Computed values

InN, biaxially strained by -2.4% in the (0001) plane by GFN1-xTB (tight binding) -> average volume per atom 16.9 A^3/atom; vs experiment: unstrained InN (P63mc): volume = 15.39 Å³/atom (diffraction)
AlCo2Nb (P4/mmm, #123) by DFT (PBEsol) -> average volume per atom 12.4 A^3/atom
cubic K2SiF6 (Fm-3m) by optB86b-vdW -> average volume per atom 14.3 A^3/atom; vs experiment: volume = 14.47 Å³/atom (diffraction)
A15 V3Si (Pm-3n, #223) by DFT (r2SCAN) -> average volume per atom 12.8 A^3/atom; vs experiment: volume = 13.24 Å³/atom (diffraction)
BeHgS2 (P-4m2) by revPBE+D3(BJ) -> average volume per atom 18.9 A^3/atom
B2AsSb (P-4m2), -2.25% biaxial strain in the (001) plane by DFT (LDA) -> average volume per atom 14.7 A^3/atom
beta-BeO by Tersoff (force field) -> average volume per atom 7.9 A^3/atom; vs experiment: volume = 6.97 Å³/atom (diffraction)
zinc-blende CdS (F-43m), -1.2% biaxial strain in the (001) plane by Stillinger-Weber (force field) -> average volume per atom 24.4 A^3/atom; vs experiment: unstrained CdS (F-43m): volume = 24.81 Å³/atom (diffraction)
Hf3TiN4 (P-6m2) by DFT (r2SCAN) -> average volume per atom 11.1 A^3/atom
α-ThSi2-type CaSi2 by DFT (PBEsol) -> average volume per atom 20.0 A^3/atom; vs experiment: CaSi2 (P-3m1): volume = 22.25 Å³/atom (diffraction)
wurtzite MgTe by DFT (PBEsol) -> average volume per atom 33.4 A^3/atom; vs experiment: volume = 32.42 Å³/atom (diffraction)
ZnK4As2 (R-3m, #166), pressurized to 0.5 GPa by DFT (PBEsol) -> average volume per atom 34.3 A^3/atom; vs experiment: ZnK4As2 (R-3m) at ambient pressure: volume = 36.67 Å³/atom (293 K, diffraction)